Computed values

[QSGW] cubic caesium lead bromide: calculated Eg = 3.35 eV
[r²SCAN] orthorhombic copper(II) tantalate (CuTa2O6) (Cmmm, orthorhombic): unit-cell parameter a = 6.583 angstrom, b lattice parameter = 6.876 angstrom, lattice constant c = 9.179 angstrom, ρ_calc = 8.335 g/cc, mean nearest-neighbour (NN) spacing = 1.951 angstrom
[HSE06] rhombohedral perovskite lanthanum aluminium oxide, under biaxial strain of +2% in the (10-10) plane, other dimensions fixed: calculated Eg = 5.45 eV; vs expt.: unstrained LaAlO3 (R-3c): band gap = 5.6 eV (single crystal, optical measurement)
[HSE06+D3(BJ)] monoclinic Hf2PtS4Se2 (Cm, monoclinic): calculated Eg = 1.58 eV
[AM05] tetragonal RbLiZnS2 (I-4m2, tetragonal): c33 = 54.83 GPa, c44 = 17.51 GPa, ν (Hill average) = 0.232, polycrystalline longitudinal sound velocity = 4.230 km s⁻¹, transverse sound velocity vt of the polycrystalline aggregate = 2.499 km s⁻¹, Debye temperature from elastic constants = 298.0 K
[HISS] orthorhombic MnPtFe4 (Cmmm, orthorhombic): calculated Eg = 0.00 eV
[PET-OMat-S (machine-learned potential)] Ti3PtS6Se2 (P3m1) (remark: doubtful: it includes the strain energy of another functional's geometry): ΔEf = -1.01 eV/atom
[PBEsol] Sr2Ca2Bi2Se (I4/mmm): calculated Eg = 0.45 eV
[GW (G₀W₀@HSE06)] triclinic C2H6N10O2 (P-1, triclinic): calculated minimum direct energy gap = 6.478 eV
[SevenNet-l3i5 (machine-learned potential)] Sr3CaO12 (C2), +3.6% shear strain between [010] and [001] (remark: doubtful: it relaxed to a cell whose proportions differ from the given one's by over 8%): E(ε) − E(0) = 1.307 meV per atom, shear stress σs = 0.799 GPa
[HSE06+D3] triclinic C16H4F6N2S2 (P-1, triclinic): calculated minimum direct energy gap = 3.166 eV
[AM05] chalcopyrite silver thioaluminate (I-42d, tetragonal): calculated Eg = 2.11 eV; vs expt.: band gap = 3.13 eV (single crystal, room-temperature gap)
[HSE06] rhombohedral FrCrTe2 (R-3m, rhombohedral), with the lattice vectors of FrCrSe2: magnetization M = 0.75 μB per atom
[TASK] chalcopyrite-type CuPN2: hole conductivity effective mass (directional harmonic mean) = 2.264 m_0
[LDA] rhombohedral Au2AgSn4 (R-3m, rhombohedral), at a pressure of 4.5 GPa: near-Fermi-level density of states (DOS, window half-width ≈ 0.2 eV) = 0.388 states/eV per atom
[PBEsol+SOC] tetragonal Mn2Co4SiGe (P4/mmm, tetragonal), biaxially strained by -2% in the (001) plane: near-Fermi-level density of states (DOS, window half-width ≈ 0.2 eV) = 0.335 states/eV per atom, largest single-site spin moment (m_max) = 3.049 μ_B, largest absolute orbital contribution to an atom's magnetic moment = 0.027 μ_B